At the LAK level, cubic ZrN shows a formation energy of -1.78 eV/atom. When it is measured, the formation enthalpy is -87 kcal/mol (298 K).

At the PBE0 level, Cs2Hg3S4 (space group Ibam, No. 72) shows a calculated least direct gap of 3.50 eV. As measured, it has an optical gap of 2.8 eV (roughly, at an unstated temperature).

According to BLYP, BaCuSeF (space group P4/nmm, No. 129) has a formation energy of -2.09 eV/atom.

According to r2SCAN, Lu5Ge3 (space group P63/mcm, No. 193) has a volume of 23.1 Å³/atom.

According to vdW-DF2, tolbachite (CuCl2) has a volume of 24.3 Å³/atom. When it is measured, the volume is 21.92 Å³/atom (diffraction).

At the r2SCAN+D3 level, Na3WO4Cl (space group P4/nmm, No. 129) shows a formation energy of -2.31 eV/atom.

According to HSE06+D3, CeIr2 (space group Fd-3m) has a lattice constant a of 7.432 Å. Measurements on CeIr2 (Fd-3m) find a = 7.571 Å (C15 Cu2Mg type).

At the PBEsol level, Rb2CuCl4 (space group Cmce, No. 64) shows a calculated band gap of 0.35 eV.

At the r2SCAN level, CsCl-type YIr shows a lattice constant a of 3.418 Å. As measured, it has a = 3.4 Å (diffraction).

According to HSE06, Ga2Sn2S5 (space group Pna21) has a volume of 24.5 Å³/atom. In experiments on it, the volume is 23.33 Å³/atom (diffraction).

According to MS2, barringerite (Fe2P) has a formation energy of -0.41 eV/atom. Experiment gives it a formation enthalpy of -0.556 eV/atom (298 K).

According to BLYP, NdAlO3 perovskite (space group R-3c, No. 167) has a static dielectric constant of 30.4. Experiment gives it a static permittivity of 22.5 (approximate).

At the revPBE+D3 level, chalcopyrite CdSnAs2 (space group I-42d) shows an isotropic shear modulus of 22.1 GPa, an isotropic Young's modulus of 58.3 GPa, an isotropic Poisson's ratio of 0.322, an elastic constant C11 of 73.3 GPa, an elastic constant C12 of 45.7 GPa and an elastic constant C13 of 45.8 GPa. As measured, it has a Young's modulus of 75.3 GPa.

At the vdW-DF2 level, C15 ErPt2 shows a lattice constant a of 7.878 Å. Experimentally, it has a = 7.575 Å (diffraction).

According to r2SCAN+D4, Sm2Ti2O5S2 (space group I4/mmm) (remark: 4f levels left out) has a calculated band gap of 1.15 eV. In experiments on it, the band gap is 2.0 eV (approximate value).

At the r2SCAN+rVV10, corrected for spin-orbit coupling level, Ba2YGaTe5 (space group Cmc21, No. 36) shows a calculated least direct gap of 0.47 eV. Experiment gives it a band gap of 1.08 eV (powder, diffuse reflectance).